cubic Ba2FeInO6 (Fm-3m)
functional: r2SCAN meta-GGA
remark: not the ground state
calculated band gap: 0.00 eV

Ba2MgF6 (I4/mmm), +0.75% biaxial strain in the (001) plane
functional: PBEsol+D3
calculated min. direct gap: 6.834 eV

trigonal CdHgBe4S6 (P3m1)
functional: PET-OMat-S (machine-learned potential)
formation energy per atom: -0.70 eV atom⁻¹

tetragonal AgHg2InTe4 (I-42m)
functional: HSE06 hybrid DFT
formation energy per atom: -0.35 eV atom⁻¹

orthorhombic CsCuSe (Cmcm)
functional: DFT-LDA
formation energy per atom: -0.68 eV atom⁻¹

orthorhombic CaEuPdPtGe6 (Amm2)
functional: PET-OMat-S (machine-learned potential)
Hill-averaged shear modulus G_H: 22.68 GPa
Hill Young's modulus E_H: 61.91 GPa
highest Γ-point phonon frequency of the simulation cell: 240.8 cm⁻¹
mixing energy relative to Eu2PdPtGe6 and Ca2PdPtGe6 in the Amm2 structure: 0.902 meV per atom
Voigt-Reuss-Hill Poisson ratio ν_VRH: 0.365
polycrystalline longitudinal sound velocity: 3.764 km s⁻¹

In2Ga5AlN8 (P3m1)
functional: HSE06 hybrid DFT
remark: doubtful: it includes the strain energy of another functional's geometry
formation energy per atom: -0.49 eV atom⁻¹

rhombohedral Na3WO3F3 (R3)
functional: AK13
mean electronic dielectric constant ε_∞: 2.197
directionally averaged long-wavelength refractive index: 1.482
extraordinary minus ordinary refractive index: -0.072

Ga4C3 (R-3m)
functional: HSE06 hybrid DFT
electron effective mass m*: 0.22 m_e

tetragonal Y4AsS3 (I4/mmm)
functional: PET-MAD-S 1.6 (machine-learned potential)
remark: without LO-TO splitting
highest optical phonon frequency at Γ: 267 cm⁻¹

orthorhombic Ti4TaV3Mn2 (Amm2)
functional: GGA-PBEsol
formation energy per atom: -0.06 eV atom⁻¹

hexagonal MoN (P63/mmc)
functional: DFT-LDA
atomic volume: 9.6 A^3/atom
experiment: MoN (P63mc): volume 10.01 Å³/atom (diffraction)

Ca2WSeO8 (I-4)
functional: GGA-PBEsol
Hill-averaged shear modulus G_H: 37.21 GPa
Hill Young's modulus E_H: 97.61 GPa
highest Γ-point phonon frequency of the simulation cell: 907.1 cm⁻¹
mixing energy relative to CaWO4 and CaSeO4 in the I41/a structure: -3.297 meV per atom
Voigt-Reuss-Hill Poisson ratio ν_VRH: 0.312
polycrystalline longitudinal sound velocity: 5.127 km s⁻¹

orthorhombic TiRuRhAl (Imm2)
functional: BEEF-vdW
near-Fermi-level density of states (DOS, window half-width ≈ 0.4 eV): 0.174 states/eV per atom

monoclinic VF2Cl2 (P2/c), P = 3 GPa
functional: rVV10
net magnetic moment μ: 0.20 Bohr magnetons per atom

monoclinic AgZn4 (C2/m)
functional: vdW-DF-cx
atomic volume: 14.2 A^3/atom

rhombohedral LaYSbTe (R3m)
functional: HSE06 hybrid DFT
lowest optical-branch frequency at the BZ center (negative for an imaginary mode): 106.8 cm⁻¹

orthorhombic Sc2InN3 (Immm), +2% uniaxial strain parallel to [100]
functional: HSE06 hybrid DFT
calculated min. direct gap: 2.864 eV

trigonal InSiS3 (P-31m)
functional: HSE06+D3(BJ)
atomic volume: 20.8 A^3/atom

tetragonal Sr4SbBiO (I4mm)
functional: DFT-LDA
calculated band gap: 0.90 eV

tetragonal Ag2HgSnTe4 (I-42m)
functional: GGA-PBEsol
lowest optical-branch frequency at the BZ center (negative for an imaginary mode): 24.26 cm⁻¹

rhombohedral LiCuHfBr6 (R3)
functional: PET-OMat-S+D3(BJ) (machine-learned potential)
atomic volume: 26.2 A^3/atom

rhombohedral HgCd3S3Se (R3m)
functional: BEEF-vdW
stiffness matrix element C33: 75.45 GPa
stiffness matrix element C44: 12.40 GPa
Voigt-Reuss-Hill Poisson ratio ν_VRH: 0.358
polycrystalline longitudinal sound velocity: 3.515 km s⁻¹
shear sound speed (polycrystalline): 1.654 km s⁻¹
elastic Debye temperature θ_D: 182.8 K

TaRuAl (Imma)
functional: GGA-PBEsol
remark: without LO-TO splitting
highest optical phonon frequency at Γ: 534 cm⁻¹